DFT results

r2SCAN+SOC run on ScAg4 [I4/m] finished: volume per atom = 18 Å^3/atom [measured: volume = 17.58 Å³/atom (diffraction)]
LDA run on SiSe2 [Ibam], at 4 GPa finished: volume per atom = 22 Å^3/atom [measured: SiSe2 (Ibam) at ambient pressure: volume = 28.28 Å³/atom (diffraction)]
EAM (force field) run on TiWCu [P4/nmm], +3.6% biaxial strain in the (110) plane finished: volume per atom = 16 Å^3/atom
PET-OMat-S+D3(BJ) (machine-learned potential) run on Cd3Hg2S4Te [R3m] finished: volume per atom = 27 Å^3/atom
LDA run on Ba3BPO3 [P63/mmc] finished: volume per atom = 21 Å^3/atom [measured: volume = 22.13 Å³/atom (diffraction)]
PET-OMAD-S (machine-learned potential) run on rhombohedral BaTiO3 finished: volume per atom = 13 Å^3/atom [measured: volume = 12.84 Å³/atom (diffraction)]
WC run on AuHg2BSe4 [I-4] finished: volume per atom = 24 Å^3/atom
HSE06 run on Cu5Mg [R32] finished: volume per atom = 13 Å^3/atom
HSE06+D3 run on SeOCl2 [P21/m] finished: volume per atom = 27 Å^3/atom
LDA run on CdAlSbSe [R3m] finished: volume per atom = 28 Å^3/atom
r2SCAN+rVV10 run on Ca2STe [P4/mmm] finished: volume per atom = 28 Å^3/atom
r2SCAN run on CsRbHfBr6 [I-4] (remark: doubtful) finished: volume per atom = 36 Å^3/atom
vdW-DF-cx run on Zr2Sn2PtS10 [P-3m1], at 1.5 GPa finished: volume per atom = 21 Å^3/atom
r2SCAN+rVV10 run on YAuP2 [I-4m2] finished: volume per atom = 20 Å^3/atom
r2SCAN run on Pd3CuAg2 [P-3m1] finished: volume per atom = 15 Å^3/atom
LDA run on Mg2CdZn3O6 [P3m1], -0.8% biaxial strain in the (10-10) plane finished: volume per atom = 10 Å^3/atom
r2SCAN run on Al2S2Se [I41md] finished: volume per atom = 25 Å^3/atom
MS-B86bl run on Ca2Pd3In [R-3m] finished: volume per atom = 21 Å^3/atom
LDA run on LaPtSi3 [Fmm2] finished: volume per atom = 18 Å^3/atom
PET-MAD-S 1.6+D3(BJ) (machine-learned potential) run on K2S2O5 [P21/m] finished: volume per atom = 17 Å^3/atom [measured: volume = 17.50 Å³/atom (diffraction)]
r2SCAN run on LaAuOS [Cmme] finished: volume per atom = 20 Å^3/atom
HSE06 run on YAu [Cmcm] finished: volume per atom = 24 Å^3/atom [measured: YAu (Pm-3m): volume = 22.54 Å³/atom (diffraction)]
PBEsol run on BaPtGa [P4/nmm] finished: volume per atom = 27 Å^3/atom
SevenNet-l3i5 (machine-learned potential) run on CsRb2InBr3Cl [Pm], +0.8% biaxial strain in the (001) plane finished: volume per atom = 43 Å^3/atom
BLYP run on NiAgIn4 [P4/mmm], at 6 GPa finished: volume per atom = 22 Å^3/atom
MACE-MPA-0 (machine-learned potential) run on ZrTi2GeO8 [I-4] finished: volume per atom = 10 Å^3/atom
HSE06 run on SnO2 [P21/c] finished: volume per atom = 12 Å^3/atom [measured: SnO2 (P42/mnm): volume = 11.91 Å³/atom (diffraction)]
PBEsol run on La2IrPd [Amm2] finished: volume per atom = 24 Å^3/atom
r2SCAN run on Sc2SbBi [P63/mmc], at 4 GPa finished: volume per atom = 25 Å^3/atom
HISS+SOC run on K2YBiS4 [P2/m], +2.25% uniaxial strain along [100] finished: volume per atom = 27 Å^3/atom
PBEsol run on Y2Mn2FeCoGe4 [C222] finished: volume per atom = 16 Å^3/atom
GFN1-xTB (tight binding) run on ordered Si0.5Sn0.5 [I212121] (remark: doubtful: it relaxed to a cell whose proportions differ from the given one's by over 8%) finished: volume per atom = 25 Å^3/atom